SnTi2MnO6 (R3) (+1% biaxial strain in the (0001) plane) was studied in PBEsol, where its lattice constant a equals 5.289 Å, its lattice constant c equals 14.48 Å, its density equals 5.189 g/cm³, its mean distance to the nearest neighbour equals 1.967 Å, its shortest distance from Sn to its first shell of neighbours equals 2.376 Å and its longest distance from Sn to its first shell of neighbours equals 2.488 Å.

beta-silicon nitride (-1% uniaxial strain along [1-100]) was studied in PBE, where its lattice constant a equals 7.614 Å, its lattice constant c equals 2.930 Å, its density equals 3.144 g/cm³, its mean distance to the nearest neighbour equals 1.741 Å, its shortest distance from N to its first shell of neighbours equals 1.737 Å and its longest distance from N to its first shell of neighbours equals 1.749 Å. Experiment gives unstrained Si3N4 (β, P63/m) a = 7.61, c = 2.91 Å and a density of 3.1 g/cm³ (ceramic, hot-pressed).

In3PAs2 (C222_1) was studied in r2SCAN, where its lattice constant a equals 6.042 Å, its lattice constant b equals 18.11 Å, its lattice constant c equals 6.041 Å, its density equals 5.279 g/cm³ and its mean distance to the nearest neighbour equals 2.591 Å.

Within PBE+U, Na2FeSnO4 (Pmn21) is found to have a lattice constant a of 6.899 Å, a lattice constant b of 6.360 Å and a lattice constant c of 5.648 Å.

Within PBEsol, a two-dimensional structure of Zr2TiS6 is found to have a lattice constant a of 3.554 Å, a lattice constant b of 18.43 Å, a mean distance to the nearest neighbour of 2.471 Å, a height between the outermost atoms of 2.966 Å, a shortest distance from S to its first shell of neighbours of 2.414 Å and a longest distance from S to its first shell of neighbours of 2.569 Å.

Within PBEsol, PbAu2 (Fd-3m) is found to have a lattice constant a of 7.979 Å, a density of 15.72 g/cm³ and a mean distance to the nearest neighbour of 2.983 Å. In experiments on PbAu2 (Fd-3m), a = 7.926 Å (cubic).

Within PBEsol, CdPbSSe (P3m1) is found to have a lattice constant a of 4.316 Å, a lattice constant c of 7.709 Å, a density of 5.749 g/cm³ and a mean distance to the nearest neighbour of 2.624 Å.

NiPdLa4O8 (C2/m) (at 1.5 GPa) was studied in PBE (remark: not the ground state), where its lattice constant a equals 13.38 Å, its lattice constant b equals 3.918 Å, its lattice constant c equals 8.023 Å, its density equals 6.835 g/cm³, its mean distance to the nearest neighbour equals 2.136 Å and its shortest distance from Ni to its first shell of neighbours equals 1.959 Å.

Within PBEsol, strontium lanthanum gallate (I4mm) (-1% uniaxial strain along [110]) is found to have a lattice constant a of 3.825 Å, a lattice constant c of 12.54 Å, a density of 6.522 g/cm³, a mean distance to the nearest neighbour of 2.105 Å, a shortest distance from Sr to its first shell of neighbours of 2.408 Å and a longest distance from Sr to its first shell of neighbours of 2.741 Å. Experiment gives unstrained SrLaGaO4 (K2NiF4 type, I4/mmm) a density of 6.388 g/cm³.

Within PBE+D3(BJ), In3Te4 (R-3m) (+1.6% biaxial strain in the (0001) plane) is found to have a lattice constant a of 4.354 Å, a lattice constant c of 39.17 Å, a density of 6.624 g/cm³, a mean distance to the nearest neighbour of 2.968 Å, a shortest distance from In to its first shell of neighbours of 2.905 Å and a longest distance from In to its first shell of neighbours of 3.206 Å. In the lab, unstrained In3Te4 (hR7, R-3m) shows a = 4.27, c = 40.9 Å.

Within PBEsol, a sheet of Sc2SeTe2 is found to have a lattice constant a of 4.006 Å, a mean distance to the nearest neighbour of 2.766 Å, a height between the outermost atoms of 6.648 Å, a shortest distance from Sc to its first shell of neighbours of 2.614 Å and a longest distance from Sc to its first shell of neighbours of 2.999 Å.

Within PBE+D3(BJ), cinnabar-type mercuric selenide (P3_221) (-0.5% biaxial strain in the (0001) plane) is found to have a lattice constant a of 4.263 Å, a lattice constant c of 9.826 Å, a density of 9.007 g/cm³, a mean distance to the nearest neighbour of 2.565 Å, a shortest distance from Se to its first shell of neighbours of 2.565 Å and a longest distance from Se to its first shell of neighbours of 2.565 Å. Measurements on unstrained HgSe (F-43m) find a density of 8.25 g/cm³ (300 K).

Within PBEsol, VTaN2 (P-6) is found to have a lattice constant a of 5.038 Å, a lattice constant c of 5.525 Å, a density of 10.66 g/cm³ and a mean distance to the nearest neighbour of 2.031 Å.

W2NbTaS8 (P1) was studied in r2SCAN+D3(BJ), where its lattice constant a equals 3.252 Å, its lattice constant b equals 5.646 Å, its lattice constant c equals 12.64 Å, its density equals 6.646 g/cm³, its mean distance to the nearest neighbour equals 2.418 Å and its shortest distance from Ta to its first shell of neighbours equals 2.440 Å.

molybdic oxide (Pnna) was studied in PBEsol, where its lattice constant a equals 5.558 Å, its lattice constant b equals 7.232 Å, its lattice constant c equals 5.454 Å, its density equals 4.361 g/cm³ and its mean distance to the nearest neighbour equals 1.776 Å. Measurements on MoO3 (orthorhombic, Pnma) find a density of 4.69 g/cm³.

Within PBE, FeEu3O (Pm-3m) is found to have a lattice constant a of 4.940 Å, a density of 7.271 g/cm³, a mean distance to the nearest neighbour of 2.674 Å, a shortest distance from Eu to its first shell of neighbours of 2.470 Å and a longest distance from Eu to its first shell of neighbours of 2.470 Å.

SrAlGeH (P3m1) was studied in r2SCAN, where its lattice constant a equals 4.239 Å, its lattice constant c equals 4.992 Å, its density equals 4.024 g/cm³ and its mean distance to the nearest neighbour equals 2.116 Å. In the lab, SrAlGeH (P3m1) shows a = 4.242 Å (295 K, powder X-ray diffraction).

Within PBE, CoZr4P (P4/mcc) is found to have a lattice constant a of 6.414 Å and a lattice constant c of 5.416 Å.

Ge5Si (I-4m2) was studied in r2SCAN, where its lattice constant a equals 3.982 Å, its lattice constant c equals 16.89 Å, its density equals 4.851 g/cm³ and its mean distance to the nearest neighbour equals 2.431 Å.

zinc germanium nitride (P-6m2) was studied in rev-vdW-DF2, where its lattice constant a equals 3.261 Å, its lattice constant c equals 5.710 Å, its density equals 5.241 g/cm³ and its mean distance to the nearest neighbour equals 1.883 Å.

Within PBE, Ba3Fe4Ge16 (I4/mmm) is found to have a lattice constant a of 6.445 Å and a lattice constant c of 22.43 Å.

ordered Ge0.5Si1.5C3 (Cm) (-1% biaxial strain in the (001) plane) was studied in PBE, where its lattice constant a equals 16.73 Å, its lattice constant b equals 2.793 Å, its lattice constant c equals 4.302 Å, its density equals 3.900 g/cm³, its mean distance to the nearest neighbour equals 1.713 Å and its shortest distance from Ge to its first shell of neighbours equals 2.178 Å.

Sn3Co2RhSc3 (P-62m) was studied in PBE, where its lattice constant a equals 7.394 Å and its lattice constant c equals 3.473 Å.

Within r2SCAN, SnHfO4 (I4_1/a) (at 8 GPa) is found to have a lattice constant a of 5.012 Å, a lattice constant c of 10.36 Å, a density of 9.221 g/cm³, a mean distance to the nearest neighbour of 1.995 Å, a shortest distance from Sn to its first shell of neighbours of 1.973 Å and a longest distance from Sn to its first shell of neighbours of 1.973 Å.

Within PBEsol, TiZr2N3 (P-3m1) (-0.5% biaxial strain in the (0001) plane) is found to have a lattice constant a of 3.133 Å, a lattice constant c of 7.714 Å, a density of 6.897 g/cm³, a mean distance to the nearest neighbour of 2.203 Å, a shortest distance from Ti to its first shell of neighbours of 2.155 Å and a longest distance from Ti to its first shell of neighbours of 2.155 Å.

Al2NP (P3m1) (+1% biaxial strain in the (0001) plane) was studied in r2SCAN, where its lattice constant a equals 3.498 Å, its lattice constant c equals 5.726 Å, its density equals 2.708 g/cm³, its mean distance to the nearest neighbour equals 2.028 Å, its shortest distance from N to its first shell of neighbours equals 1.892 Å and its longest distance from N to its first shell of neighbours equals 2.076 Å.

Within PBE+D3(BJ), NbScPTe2 (R3m) is found to have a lattice constant a of 3.656 Å, a lattice constant c of 28.84 Å, a density of 6.326 g/cm³ and a mean distance to the nearest neighbour of 2.657 Å.

Within PBE+D3(BJ), NbTa2Te6 (Cm) is found to have a lattice constant a of 14.48 Å, a lattice constant b of 3.598 Å, a lattice constant c of 9.211 Å, a density of 8.972 g/cm³, a mean distance to the nearest neighbour of 2.739 Å and a β of the conventional cell of 109.7 °.

In2AlAsSb2 (Imm2) (at 4.5 GPa) was studied in r2SCAN, where its lattice constant a equals 4.309 Å, its lattice constant b equals 13.03 Å, its lattice constant c equals 6.096 Å, its density equals 5.580 g/cm³, its mean distance to the nearest neighbour equals 2.557 Å and its shortest distance from Al to its first shell of neighbours equals 2.472 Å.

MgHfSi2O7 (C2) (-2.4% biaxial strain in the (010) plane) was studied in PBE, where its lattice constant a equals 6.421 Å, its lattice constant b equals 8.705 Å, its lattice constant c equals 4.646 Å, its density equals 4.882 g/cm³, its mean distance to the nearest neighbour equals 1.710 Å and its shortest distance from Hf to its first shell of neighbours equals 2.057 Å.

Within PBE, NiPt2Pd (Pmmm) (-3.6% uniaxial strain along [010]) is found to have a lattice constant a of 2.773 Å, a lattice constant b of 3.670 Å, a lattice constant c of 5.659 Å, a density of 16.01 g/cm³, a mean distance to the nearest neighbour of 2.681 Å and a shortest distance from Pd to its first shell of neighbours of 2.742 Å.

ordered Sn0.5Ge0.25Si0.25 (Pmm2) was studied in PBEsol, where its lattice constant a equals 4.230 Å, its lattice constant b equals 4.286 Å, its lattice constant c equals 6.086 Å, its density equals 5.090 g/cm³, its mean distance to the nearest neighbour equals 2.551 Å and its shortest distance from Sn to its first shell of neighbours equals 2.598 Å.